## orthorhombic Rh2Si [Pnma]
vdW-DF2 results
energy of formation: -0.48 eV per atom

## CsTmCdTe3 [Cmcm]
RPBE results
energy of formation: -1.08 eV per atom

## tetragonal La4InSbS9 [P41212]
HSE06 results
energy of formation: -1.80 eV per atom

## trigonal Ba3NiTa2O9 (barium nickel tantalate) [P-3m1]
PBE+D3 results
energy of formation: -2.79 eV per atom

## monoclinic BiVO2(SeO3)2 [P21/c]
PBE results
remark: it relaxed far from the starting structure
energy of formation: -1.33 eV per atom

## B2 YRh
revPBE results
energy of formation: -0.83 eV per atom
lab value: formation enthalpy = -152 kJ/mol, or -0.789 eV/atom (298 K, high temperature calorimetry)

## tetragonal PdPb2 [I4/mcm]
PBE results
energy of formation: -0.20 eV per atom

## orthorhombic Ba2SmInSe5 [Cmc21]
vdW-DF2 results
energy of formation: -1.72 eV per atom

## η-AuSn4 [Ccce]
rVV10 results
energy of formation: -0.07 eV per atom
lab value: AuSn4 (Aea2): formation enthalpy = -39.5 kJ/mol, or -0.0819 eV per atom (by solution calorimetry)

## B1 potassium fluoride
PBE0 results
energy of formation: -2.81 eV per atom
lab value: formation enthalpy = -134.5 kcal/mol (298 K)

## zircon-type ScPO4 [I41/amd]
HSEsol results
energy of formation: -3.17 eV per atom

## cubic Ca3Cr2Si3O12 [Ia-3d]
B3LYP results
energy of formation: -3.09 eV per atom
lab value: formation enthalpy = -6034.6 kJ/mol (uvarovite, 298 K)

## orthorhombic gadolinium aluminate
optB86b-vdW results
energy of formation: -3.51 eV per atom
lab value: formation enthalpy = -1785 kJ/mol (perovskite, 298 K)

## C15 ScIr2 [Fd-3m]
PET-MAD (a learned potential that was trained on r2SCAN), at its own relaxed structure and not DFT's results
energy of formation: -0.82 eV per atom
lab value: formation enthalpy = -199 kJ/mol (by direct synthesis calorimetry)

## Y3Sc2Al3O12 [Ia-3d]
BEEF-vdW results
energy of formation: -3.45 eV per atom

## chalcopyrite AgFeSe2 [I-42d]
HSE06+D3 results
energy of formation: -0.38 eV per atom

## cubic thallium iodide
PBE results
energy of formation: -0.63 eV per atom
lab value: TlI (orthorhombic, Cmcm): formation enthalpy = -123 kJ/mol (298 K)

## AlI3 [P21/c]
vdW-DF3-opt2 results
energy of formation: -0.63 eV per atom
lab value: formation enthalpy = -302.9 kJ/mol (polycrystal, 298.15 K, solution calorimetry)

## orthorhombic BaSn2S5 [Pccn]
revPBE results
energy of formation: -0.79 eV per atom

## cubic Laves phase HfV2
r2SCAN+D3 results
energy of formation: 0.06 eV per atom

## tetragonal UB4 (uranium tetraboride) [P4/mbm]
PET-OMat (a learned potential that was trained on PBE), at its own relaxed structure and not DFT's results
energy of formation: -0.50 eV per atom
lab value: formation enthalpy = -245.6 kJ/mol (298 K)

## Sn2P2Se6 [P21/c]
r2SCAN+D4 results
energy of formation: -0.29 eV per atom

## tetragonal BaMn2P2 [I4/mmm]
RPBE results
energy of formation: -0.81 eV per atom

## hexagonal chromium monohydride [P63/mmc]
HSEsol results
energy of formation: -0.04 eV per atom
lab value: formation enthalpy = -6 kJ/mol (298 to 423 K)

## orthorhombic Cs2MgSn3Se8 [P212121]
optB88-vdW results
energy of formation: -0.78 eV per atom

## hexagonal Cs2W3O9(TeO3) [P63]
BLYP results
energy of formation: -2.15 eV per atom

## NdGaO3 [Pnma]
optB88-vdW results
energy of formation: -2.88 eV per atom

## tetragonal thallium monosulfide [I4/mcm]
r2SCANh results
energy of formation: -0.34 eV per atom
lab value: formation enthalpy = -52.72 kJ/mol (298 K)

## orthorhombic Cs2Cd3Te4 [Ibam]
vdW-DF3-opt2 results
energy of formation: -0.71 eV per atom

## sylvanite (AgAuTe4)
r2SCAN+rVV10 results
energy of formation: -0.08 eV per atom

## wakefieldite-(Nd) (neodymium vanadate)
r2SCAN+D4 results
energy of formation: -3.29 eV per atom

## cubic AgI (silver iodide) [F-43m]
PBE+D3 results
energy of formation: -0.15 eV per atom
lab value: formation enthalpy = -14.91 kcal/mol, or -0.3233 eV/atom (zinc blende (γ))